DFT results

r²SCAN predicts that InThTe (P4/nmm, #129) has a volume of 29.8 Å³/atom.
r²SCAN predicts that SrZn4 (I4/mmm) has a volume of 20.0 Å³/atom.
r²SCAN predicts that BAsO$_4$ (P$\bar{4}$3n, #218) has a volume of 14.2 Å³/atom. Measurements on BAsO4 (P3121) find a volume of 10.25 Å³/atom (diffraction).
r²SCAN predicts that Li$_4$MgAl (Immm, #71) has a volume of 18.0 Å³/atom.